At the HSE level, LiTaIrGa (space group F-43m) shows a volume per atom of 14 Å3/atom. At the r²SCAN level, Mg3Ta3W2Au4 (space group P4/mmm) shows a volume per atom of 17 Å3/atom. According to GGA-PBEsol, Nb5Ga2Si (space group I4/mcm) has a volume per atom of 16 Å3/atom. According to r2SCAN+U, MgVO2 (space group P4mm) has a volume per atom of 10 Å3/atom. According to r2SCAN+U, Sr7Mn4O15 (space group I4/mmm) has a volume per atom of 12 Å3/atom. At the r²SCAN level, Ca3ReN3 (space group P63/m) shows a volume per atom of 17 Å3/atom. At the r2SCAN+rVV10 level, Sr3PdH4O (space group P4/mmm) shows a volume per atom of 14 Å3/atom. At the r²SCAN level, MgNbO3 (space group R3c) shows a volume per atom of 11 Å3/atom. At the GGA-PBEsol level, Zr3Nb2MoO (space group Fd-3m) shows a volume per atom of 17 Å3/atom. At the r²SCAN level, Ag2AuGe2Si3P6 (space group I-42m) shows a volume per atom of 19 Å3/atom. At the r²SCAN level, AlO(OH) (space group P21/m) shows a volume per atom of 8 Å3/atom. As measured, AlO(OH) (Pnma) has a volume of 7.38 Å³/atom (diffraction). According to r2SCAN+rVV10, KZnAlAs2 (space group P3m1) has a volume per atom of 23 Å3/atom. According to r²SCAN, Gd3O3N (space group P-31m) has a volume per atom of 16 Å3/atom. At the PBE0 level, AlSi3C3N (space group P3m1) shows a volume per atom of 10 Å3/atom. At the r²SCAN level, Nb3In (space group P4/mmm) shows a volume per atom of 19 Å3/atom. When Nb3In (Pm-3n) is measured, the volume is 18.64 Å³/atom (diffraction). According to r²SCAN, RbNaMgSb (space group P4/nmm) has a volume per atom of 36 Å3/atom. According to r²SCAN, CsHgAlSe3 (space group P21/c) has a volume per atom of 34 Å3/atom. At the rev-vdW-DF2 level, Rb2PdGe2S6 (space group Immm) shows a volume per atom of 29 Å3/atom. According to HSE06+D3, CaZrGeO5 (space group C2/c) has a volume per atom of 13 Å3/atom. According to r2SCAN+U, MnFe2O5 (space group C2/c) has a volume per atom of 10 Å3/atom. According to HSE, Ca2H2O (space group P-3m1) has a volume per atom of 13 Å3/atom. According to r²SCAN, LiFeAs (space group P4/nmm) has a volume per atom of 16 Å3/atom. When it is measured, the volume is 14.94 Å³/atom (100 K, diffraction). According to r²SCAN, Co3InSnS2 (space group R-3m) has a volume per atom of 15 Å3/atom. At the r2SCAN+rVV10 level, In2SbSe2 (space group C2/m) shows a volume per atom of 28 Å3/atom.